DFT results

Sr₂GaSbO₆ (P4/mmm, #123) by DFT-PBE => shear modulus (Hill average) 88.83 GPa, Young's modulus (Hill average) 219.7 GPa, elastic constant C11 282.6 GPa, elastic constant C12 80.81 GPa, elastic constant C13 79.39 GPa
cadmium monosulfide (P6₃mc, #186), in the CdSe lattice by DFT-PBE => shear modulus (Hill average) 17.91 GPa, Young's modulus (Hill average) 44.05 GPa, elastic constant C11 52.83 GPa, elastic constant C12 16.98 GPa, elastic constant C13 12.36 GPa [experiment: unstrained CdS (P63mc): shear modulus = 15 GPa, Young's modulus = 45 GPa, C13 = 51 GPa; unstrained CdS (greenockite, P63mc): C11 = 83.1 GPa (single crystal, 298 K, constant electric field); unstrained CdS (hexagonal, P63mc): C12 = 52.08 GPa (single crystal, 298 K)]
Ti4Si3Ge (P2/m) by PET-OMat-S (machine-learned potential) => shear modulus (Hill average) 54.14 GPa, Young's modulus (Hill average) 141.5 GPa
wurtzite CdSe (P63mc) by DFT-PBEsol => shear modulus (Hill average) 15.16 GPa, Young's modulus (Hill average) 41.51 GPa, elastic constant C11 74.14 GPa, elastic constant C12 45.24 GPa, elastic constant C13 38.26 GPa [experiment: shear modulus = 15 GPa (polycrystal, 298 K), Young's modulus = 42 GPa, C11 = 74 GPa (single crystal, 298 K), C12 = 46.1 GPa, C13 = 39.3 GPa (single crystal, 298 K)]
MgCo₂O₃ (Cmc2₁, #36) by CHGNet 0.3.0 (machine-learned potential) => shear modulus (Hill average) 23.03 GPa, Young's modulus (Hill average) 63.88 GPa, Poisson's ratio (Hill average) 0.387, longitudinal speed of sound in a polycrystal 5.397 km/s, transverse speed of sound in a polycrystal 2.318 km/s, elastic Debye temperature 338.0 K
indium(II) telluride (C2/m, #12) by PBE+D3(BJ) => shear modulus (Hill average) 17.03 GPa, Young's modulus (Hill average) 43.12 GPa, Poisson's ratio (Hill average) 0.266
ordered Ge₀.₅Si₀.₅C (I-42d, #122) by DFT-PBE => shear modulus (Hill average) 166.2 GPa, Young's modulus (Hill average) 386.7 GPa, elastic constant C11 346.3 GPa, elastic constant C12 113.5 GPa, elastic constant C13 114.0 GPa
alpha-wolfram by MACE-MPA-0 (machine-learned potential) => shear modulus (Hill average) 150.8 GPa, Young's modulus (Hill average) 398.1 GPa, elastic constant C11 586.7 GPa, elastic constant C12 258.7 GPa, elastic constant C44 142.7 GPa, Poisson's ratio (Hill average) 0.320 [experiment: shear modulus = 160 GPa (298 K, annealed), Young's modulus = 411 GPa (bcc), C11 = 513 GPa (single crystal), C12 = 207 GPa (single crystal), C44 = 152.7 GPa (single crystal, 293 K, ultrasonic), Poisson's ratio = 0.27 (298 K, typical handbook value, wrought metal)]
ordered Sc₀.₅In₀.₅N (P4/mmm, #123) by DFT (r2SCAN) => shear modulus (Hill average) 126.5 GPa, Young's modulus (Hill average) 312.8 GPa, elastic constant C11 395.1 GPa, elastic constant C12 75.01 GPa, elastic constant C13 130.7 GPa
Fe₃PdPt₃Ni₅ (Pmmm, #47) by MACE-MPA-0 (machine-learned potential) => shear modulus (Hill average) 87.80 GPa, Young's modulus (Hill average) 231.1 GPa, Poisson's ratio (Hill average) 0.316, longitudinal speed of sound in a polycrystal 5.150 km/s, transverse speed of sound in a polycrystal 2.672 km/s, elastic Debye temperature 379.0 K
Co₂NiCu (P-6m2, #187) by MACE-MPA-0 (machine-learned potential) => shear modulus (Hill average) 79.37 GPa, Young's modulus (Hill average) 208.7 GPa, elastic constant C11 317.1 GPa, elastic constant C12 162.0 GPa, elastic constant C13 96.37 GPa, elastic constant C33 346.8 GPa
HfNbTi₂O₈ (Pmmm, #47) by SevenNet-0 (machine-learned potential) => shear modulus (Hill average) 81.23 GPa, Young's modulus (Hill average) 215.8 GPa, Poisson's ratio (Hill average) 0.328, longitudinal speed of sound in a polycrystal 7.337 km/s, transverse speed of sound in a polycrystal 3.710 km/s, elastic Debye temperature 546.9 K
ordered W₀.₅Mo₀.₅O₃ (P2₁/m, #11) by MACE-MPA-0 (machine-learned potential) => shear modulus (Hill average) 81.29 GPa, Young's modulus (Hill average) 203.1 GPa
Sn2SSe (P4/mmm) by DFT (r2SCAN) => shear modulus (Hill average) 31.95 GPa, Young's modulus (Hill average) 80.34 GPa, elastic constant C11 96.03 GPa, elastic constant C12 56.11 GPa, elastic constant C13 13.62 GPa, elastic constant C33 138.2 GPa
zinc-blende gallium monoarsenide by PBE+D3(BJ) => shear modulus (Hill average) 42.04 GPa, Young's modulus (Hill average) 104.5 GPa, energy relative to the wurtzite structure -13.38 meV/atom, Poisson's ratio (Hill average) 0.243, Vickers hardness (empirical estimate) 6.348 GPa [experiment: shear modulus = 46.6 GPa, Young's modulus = 117 GPa, Poisson's ratio = 0.24, Knoop hardness = 750 kgf/mm² (300 K)]
cubic diamond (carbon) by DFT-PBE => shear modulus (Hill average) 518.4 GPa, Young's modulus (Hill average) 1113 GPa, elastic constant C11 1052 GPa, elastic constant C12 125.8 GPa, elastic constant C44 558.8 GPa [experiment: shear modulus = 535.7 GPa (diamond, isotropic polycrystal average), Young's modulus = 1000 GPa (diamond, type IIa), C11 = 1078 GPa (diamond), C12 = 124 GPa (cubic, single crystal), C44 = 576 GPa (diamond, 300 K)]
Ba4MgCdSn2 (R-3m) by SevenNet-0 (machine-learned potential) => shear modulus (Hill average) 6.83 GPa, Young's modulus (Hill average) 18.42 GPa, elastic constant C11 32.71 GPa, elastic constant C12 15.55 GPa, elastic constant C13 12.19 GPa, elastic constant C33 36.90 GPa
PdRuSi (P-62m) by PET-OMat-S (machine-learned potential) => shear modulus (Hill average) 52.77 GPa, Young's modulus (Hill average) 145.5 GPa, elastic constant C11 258.0 GPa, elastic constant C12 196.5 GPa, elastic constant C13 173.8 GPa, elastic constant C33 219.3 GPa
Ga₄P₃N (P-43m, #215) by DFT-PBE => shear modulus (Hill average) 56.44 GPa, Young's modulus (Hill average) 139.9 GPa, elastic constant C11 143.3 GPa, elastic constant C12 62.39 GPa, elastic constant C44 70.56 GPa, Poisson's ratio (Hill average) 0.239
Sc₃InGa₂N₆ (Cm, #8) by MACE-MPA-0 (machine-learned potential) => shear modulus (Hill average) 104.0 GPa, Young's modulus (Hill average) 264.8 GPa, Poisson's ratio (Hill average) 0.273, longitudinal speed of sound in a polycrystal 7.509 km/s, transverse speed of sound in a polycrystal 4.194 km/s, elastic Debye temperature 623.5 K
ScHfH₄ (R-3m, #166) by PET-MAD-S 1.6 (machine-learned potential) => shear modulus (Hill average) 59.57 GPa, Young's modulus (Hill average) 149.1 GPa, elastic constant C11 190.0 GPa, elastic constant C12 67.09 GPa, elastic constant C13 45.47 GPa, elastic constant C33 202.9 GPa
Ti₃HfCN₃ (R3m, #160) by PET-OMAD-S (machine-learned potential) => shear modulus (Hill average) 165.6 GPa, Young's modulus (Hill average) 406.9 GPa, elastic constant C11 453.4 GPa, elastic constant C12 120.5 GPa, elastic constant C13 165.8 GPa, elastic constant C33 435.8 GPa
LaLuO3 (P3m1), on the lattice of LaScO3 by DFT (r2SCAN) => shear modulus (Hill average) 47.38 GPa, Young's modulus (Hill average) 130.2 GPa, elastic constant C11 268.1 GPa, elastic constant C12 191.3 GPa, elastic constant C13 124.2 GPa
Cu₂InAlO₄ (P2/m, #10) by MACE-MPA-0 (machine-learned potential) => shear modulus (Hill average) 52.22 GPa, Young's modulus (Hill average) 139.2 GPa